DFT results

ZrSiO4 (space group I41md) | vdW-DF2 (remark: doubtful: it includes the strain energy of another functional's geometry) | energy of formation: -3.0 eV per atom [experimental value: ZrSiO4 (zircon, I41/amd): formation enthalpy -2023.8 kJ/mol (298 K)]
spinel MnCr2S4 | PET-OMat-S (machine-learned potential) (remark: not the ground state) | energy of formation: -0.7 eV per atom
cubic perovskite KMgF3 | PBEsol | volume: 13 Å³ per atom [experimental value: volume 12.70 Å³/atom (diffraction)]
Na3AlP2 (space group C2/c), -1.5% biaxial strain in the (001) plane | PBEsol (remark: doubtful: it relaxed to a cell whose proportions differ from the given one's by over 8%) | volume: 22 Å³ per atom [experimental value: unstrained Na3AlP2 (Ibam): volume 22.63 Å³/atom (diffraction)]
Cu2FeTiSe4 (space group I-42m) | SevenNet-l3i5 (machine-learned potential) | elastic Debye temperature: 175.8 K
AgAuY2O4 (space group P-6m2) | MACE-MPA-0 (machine-learned potential) | energy of formation: -2.4 eV per atom
CoCuSbP (space group P3m1) | PBE | lattice constant a: 3.691 Å | lattice constant c: 5.427 Å | density: 7.139 g/cm³ | mean distance to the nearest neighbour: 2.376 Å | shortest distance from Co to its first shell of neighbours: 2.274 Å | longest distance from Co to its first shell of neighbours: 2.574 Å
RbO3Br (space group R3m) | PBEsol | volume: 18 Å³ per atom
SrReSbBi (space group I4/mmm) | PBEsol | volume: 26 Å³ per atom
rhombohedral Al4C3 (space group R-3m) | PW91 | volume: 12 Å³ per atom [experimental value: volume 11.42 Å³/atom (diffraction)]
ordered Sc0.5Al0.5N (space group P3m1) | rev-vdW-DF2 | calculated band gap: 3.2 eV
YAlN2 (space group P3m1) | PBEsol | mean electron mass: 0.25 electron masses
PbFBr (space group P4/nmm) | PBE | volume: 25 Å³ per atom [experimental value: volume 22.10 Å³/atom (diffraction)]
ordered In0.2Ga0.8As (space group I-4m2) | r²SCAN+D3(BJ) (remark: doubtful: it includes the strain energy of another functional's geometry) | energy of formation: -0.4 eV per atom
ordered Si0.5Sn0.5 (space group I-4m2) | PBE (remark: doubtful) | density of states within about 0.2 eV of the Fermi level: 0.087 states/eV per atom
PbZn5S3Se3 (space group P3m1) | r²SCAN+D3(BJ) | mean electron mass: 0.89 electron masses
TiCoCuAl (space group P4mm), +1% uniaxial strain along [100] | PBE | density of states within about 0.2 eV of the Fermi level: 0.703 states/eV per atom | mean Fermi velocity: 2.992 10⁵ m/s
Sn3GeSi2N8 (space group Pm), ε_biax = -1.5% in the (010) plane | PBEsol | volume: 13 Å³ per atom
rock-salt SrO (space group Fm-3m), -2% strain applied along the [001] axis | HSE06@PBE | calculated smallest direct gap: 5.041 eV [experimental value: unstrained SrO (NaCl type, Fm-3m): smallest direct gap 5.79 eV (single crystal, 2 K, direct gap at X point)]
TiN, ε_biax = +0.75% in the (001) plane | GFN1-xTB (tight binding) (remark: without LO-TO splitting) | top optical phonon: 299 cm⁻¹
TiO2 (space group Pnma), under +0.75% shear between [100] and [010] | PBEsol | lowest optical phonon at the zone centre (negative if imaginary): 31.07 cm⁻¹ | mean electronic relative permittivity: 4.350 | long-wavelength refractive index (mean over directions): 2.086 [experimental value: unstrained TiO2 (phase not stated): refractive index 2.5 (white pigment); unstrained TiO2 (rutile, P42/mnm): electronic permittivity 7.37 (weighted mean over directions)]
AlBN2 (space group P3m1) | LDA | volume: 8 Å³ per atom
Ca3Au3SbPAs (space group P-6) | MACE-MPA-0 (machine-learned potential) | elastic constant C44: 26.91 GPa
CsLuC2O6 (space group C2/c), +2% strain applied along the [100] axis | PBEsol | calculated band gap: 4.3 eV
NiSi2 (space group Fm-3m), +3% biaxial strain in the (001) plane | PBE | lowest optical phonon at the zone centre (negative if imaginary): 274.4 cm⁻¹
ordered Ti0.5Zr0.5N (space group P-6m2) | LDA | volume: 10 Å³ per atom
Ru2Pt2GeSi3 (space group Pm) | WC | calculated band gap: 0.0 eV
Mg2ScTa (space group Pmm2) | LDA | density of states within about 0.2 eV of the Fermi level: 0.891 states/eV per atom
Mo2SeTe3 (space group P3m1), -0.5% biaxial strain in the (0001) plane | HSE06 | calculated smallest direct gap: 1.298 eV
Hf3NbS8 (space group P-4m2) | PBE (remark: doubtful) | density of states within about 0.4 eV of the Fermi level: 0.311 states/eV per atom
VMoN2 (space group P-6m2), ε_biax = -1% in the (0001) plane | PET-OMAD-S (machine-learned potential) | volume: 9 Å³ per atom
K2TeBr6 (space group P4/mnc) | r2SCAN | volume: 34 Å³ per atom [experimental value: K2TeBr6 (Fm-3m): volume 34.47 Å³/atom (diffraction)]